r2SCAN predicts that PuCl3 (P6_3/m, hexagonal) (remark: doubtful) has a calculated energy gap of 0.00 eV.
HSEsol predicts that MgCdSSe (100) (Pmn2_1, orthorhombic) (4.2 Å thick film) has a calculated energy gap of 3.64 eV.
LDA predicts that YScAg4 (101) (P4/mmm, tetragonal) (10.0 Å thick film) has a calculated energy gap of 0.00 eV.
LDA predicts that MgZrN2 (101) (I4_1/amd, tetragonal) (8.0 Å thick film) has a calculated energy gap of 1.57 eV.
N12-SX gives a thin (100)-oriented layer of Zr2AlSi2 (around 8 Å in thickness, indices relative to the ordered structure's axes, outermost Al exchanged for Sn) a calculated energy gap of 0.00 eV.
PBEsol gives Pt2Ni3Al5 (101) (P4/mmm, tetragonal) (8.7 Å thick film) a calculated energy gap of 0.00 eV.
HSE06 predicts that BaMgBiF (100) (P4/nmm, tetragonal) (9.3 Å thick film) has a calculated energy gap of 1.24 eV. In experiments on bulk BaMgBiF (LaOAgS-type (1111) tetragonal, P4/nmm), the band gap is 0.9 eV (powder, diffuse reflectance).
PBEsol gives the (110) surface of VW8 (I4/mmm) (19.9 Å film) a calculated energy gap of 0.00 eV.
HSE06+D3 gives a 2D sheet of ZrSnS2Se2 (C2/m, monoclinic) (2-layer stack) a calculated energy gap of 0.67 eV.
r²SCAN+D3(BJ) predicts that Rb2AuCl (10-10) (R-3m, rhombohedral) (8.1 Å thick film) has a calculated energy gap of 1.14 eV.
r²SCAN-L gives NbMnNiAl (F-43m, cubic) a calculated energy gap of 0.00 eV.
HSE12s gives Ir4MgCd2Si (Amm2, orthorhombic) a calculated energy gap of 0.00 eV.
PBEsol gives Ta8Mo (I4/mmm) a calculated energy gap of 0.00 eV.
HSE06 gives UPtIn (P-62m, hexagonal) a calculated energy gap of 0.00 eV.
TM gives CaPtH4 (110) (Immm, orthorhombic) (12.0 Å thick film) a calculated energy gap of 1.92 eV.
HSE06 gives a thin (0001)-oriented layer of Y4Ru2Ag (around 8 Å in thickness, indices relative to the ordered structure's axes, outermost Y exchanged for Gd) a calculated energy gap of 0.00 eV.